Simulation summary

We ran SCC-DFTB (tight binding) on 2H-Si ((10-10) plane strained biaxially by -1%) and found that its volume is 20 Å³/atom. Experimentally, unstrained Si (Fd-3m) has a volume of 20.02 Å³/atom (300 K, diffraction).
We ran MACE-MPA-0+D3(BJ) (machine-learned potential) on ordered W0.5Mo0.5S2 (space group P-3m1, No. 164) ((0001) plane strained biaxially by +1%) and found that its volume is 18 Å³/atom.
When MgCdZnO3 (space group Cm) (+1% biaxial strain in the (001) plane) is calculated with DFT (LDA), the volume is 13 Å³/atom.
When ordered Ba0.5Ca0.5O (space group P-6m2, No. 187) is calculated with DFT-PBE, the volume is 18 Å³/atom.
We ran DFT-PBEsol on CoCuTe4 (space group P21/c, No. 14) and found that its volume is 21 Å³/atom.
We ran DFT-PBEsol on Mg2Zn3S5 (space group R3m) and found that its volume is 20 Å³/atom.
We ran DFT-PBE on corundum-type Rh2O3 ((10-10) plane strained biaxially by +1%) and found that its volume is 11 Å³/atom.
When cubic Mg2Ge is calculated with DFT-r2SCAN, the volume is 21 Å³/atom.
When InGa4As5 (space group Imm2) is calculated with DFT-PBE, the volume is 25 Å³/atom.
We ran Stillinger-Weber (force field) on CdHg2Te3 (space group Imm2, No. 44) and found that its volume is 34 Å³/atom.
We ran WC on rock-salt VO (space group Fm-3m, No. 225) and found that its volume is 9 Å³/atom. When it is measured, the volume is 8.74 Å³/atom (diffraction).
We ran DFT-PBEsol on TiB (space group Pnma) (+0.8% biaxial strain in the (001) plane) and found that its volume is 11 Å³/atom. When unstrained TiB (Pnma) is measured, the volume is 10.67 Å³/atom (diffraction).
When CoNi2Ge6 (space group I4/mmm, No. 139) ((001) plane strained biaxially by +1%) is calculated with DFT-PBE, the volume is 16 Å³/atom.
We ran DFT-PBE on bcc Ti and found that its volume is 17 Å³/atom. Experimentally, it has a volume of 17.68 Å³/atom (298 K, diffraction).
We ran DFT-PBE on K2SeBr6 (space group Fm-3m) (-1% uniaxial strain along [111]) and found that its volume is 34 Å³/atom. Experimentally, unstrained K2SeBr6 (Fm-3m) has a volume of 30.91 Å³/atom (diffraction).
When Ag3In3AuSb (space group Pmm2) is calculated with PET-OMAD-S (machine-learned potential), the volume is 21 Å³/atom.
We ran DFT-PBEsol on ordered Sc0.5In0.25Ga0.25N (space group P2/m, No. 10) and found that its volume is 11 Å³/atom.
When Pd2IrPtGe4 (space group Pm, No. 6) is calculated with DFT-PBEsol, the volume is 16 Å³/atom.
When RuNiSi2 (space group P21, No. 4) is calculated with DFT-PBEsol, the volume is 12 Å³/atom.
We ran DFT-PBE on LuCu6Al6 (space group Immm, No. 71) and found that its volume is 15 Å³/atom.
We ran PET-OMat-S (machine-learned potential) on Ti2TaVO8 (space group Pmm2, No. 25) and found that its volume is 18 Å³/atom.
We ran PET-OMat-S (machine-learned potential) on LaOs3Si2 (space group P6/mmm, No. 191) (+2% uniaxial deformation along [11-20]) and found that its volume is 17 Å³/atom.
When CuFeSn2O6 (space group R3, No. 146) is calculated with rigid-ion Morse (force field), the volume is 11 Å³/atom.
We ran DFT-r2SCAN on Ag3Sn (space group Pm-3m, No. 221) and found that its volume is 19 Å³/atom. Experiment gives Ag3Sn (Pmmn) a volume of 18.49 Å³/atom (diffraction).